Compound; Symmetry; Functional; Remark; Result; expt.
Na3VB6O13; P212121; r2SCAN+rVV10; -; "cell parameter a 7.617 Å; b 10.128 Å; c-axis length 12.270 Å"; a = 7.736, b = 10.188, c = 12.57 Å (273 K, diffraction, on the paper's own axes)
RbBO2; R-3c; PET-MAD (a learned potential that was trained on r2SCAN), at its own relaxed structure and not DFT's; -; formation enthalpy -2.5 eV per atom; formation enthalpy = -971 kJ/mol, or -2.516 eV/atom (298 K)
cubic zirconia; Fm-3m; B3LYP; -; formation enthalpy -3.7 eV per atom; ZrO2 (phase not stated): formation enthalpy = -3.78 eV/atom (298 K)
skutterudite rhodium triantimonide; -; PBE+D3; -; "G_iso 55.0 GPa; polycrystalline Young's modulus E 139 GPa; isotropic Poisson ratio ν 0.263; C11 189 GPa; C12 52.2 GPa; C13 52.2 GPa"; -
high-temperature Ru2Ge3; -; r2SCAN0; -; "cell parameter a 5.683 Å; c-axis length 9.184 Å"; a = 5.67, c = 9.184 Å (diffraction)
Na2ZnGe2S6; Cc; revPBE+D3; -; "cell parameter a 7.118 Å; b 12.245 Å; c-axis length 11.268 Å; interaxial angle β 99.38 deg"; -
NdAlO3; R-3c; B3LYP; -; formation enthalpy -3.6 eV per atom; formation enthalpy = -3.7189 eV/atom (perovskite, 298 K)
C15 ZrV2; -; revPBE+D3; -; formation enthalpy 0.1 eV per atom; -
Tl4Ta2S11; P-1; PBE+D3; D3 may have made this false; volume per atom 26 A^3/atom; volume = 25.74 Å³/atom (diffraction)
LuFe2O4; R-3m; PBE+D3; D3 may have made this false; volume per atom 12 A^3/atom; volume = 12.34 Å³/atom (diffraction)
zirconium triiodide (ZrI3); Pmmn; PET-OMat (a learned potential that was trained on PBE), at its own relaxed structure and not DFT's; in space group P6_3/mcm; volume per atom 51 A^3/atom; ZrI3 (P63/mcm): volume = 37.78 Å³/atom (diffraction)
strontium bismuth niobate (SrBi2Nb2O9); Cmc2_1; DFT (PBEsol); -; formation enthalpy -2.4 eV per atom; -
GdPdBi; F-43m; LAK; -; cell parameter a 6.880 Å; a = 6.68 Å (single crystal, XRD on crystal facets)
C12A7 (Ca12Al14O33); I-4; r2SCAN, harmonic; -; frequency of the highest optical mode at Γ with LO–TO splitting 935 cm^-1; -
YCrO4; I41/amd; PBEsol, Reuss's bound at 300 K, on the crystal relaxed again in that; -; K0 129 GPa; bulk modulus = 136 GPa (zircon, powder, 300 K, high-pressure XRD)
thenardite-type cadmium orthosilicate; -; rev-vdW-DF2; -; volume per atom 13 A^3/atom; -
GdCOB (Ca4GdO(BO3)3); Cm; B3LYP; -; formation enthalpy -3.3 eV per atom; -
disodium octaborate (Na2B8O13); P2_1/c; PBE0; -; calculated energy gap 8.0 eV; -
Pb2MnO4; P-42_1c; r2SCAN meta-GGA; -; spin magnetic moment of Mn 2.47 μB; -
zinc-blende gallium arsenide; -; revTPSS; -; "speed of sound for longitudinal waves 4.84 km s⁻¹; speed of sound (shear) 2.84 km s⁻¹; Debye temperature TD 328 K"; longitudinal speed of sound = 5.24 km/s, transverse speed of sound = 3.35 km/s (300 K), Debye temperature = 344 K (zincblende, 300 K)
calcite calcium carbonate; -; vdW-DF2; -; volume per atom 13 A^3/atom; volume = 12.27 Å³/atom (diffraction)
EuMg2Sb2; P-3m1; DFT (PBE); -; magnetic moment 1.4 μ_B/atom; saturation moment per atom = 1.4 μB (trigonal CaAl2Si2-type, single crystal, in a saturating field, 1.8 K, isothermal magnetization up to 5.5 T)
alpha-thorium dicarbide; -; optB88-vdW; -; volume per atom 16 A^3/atom; volume = 14.69 Å³/atom (diffraction)
BaCuSeF; P4/nmm; r2SCAN+D3; -; volume per atom 20 A^3/atom; -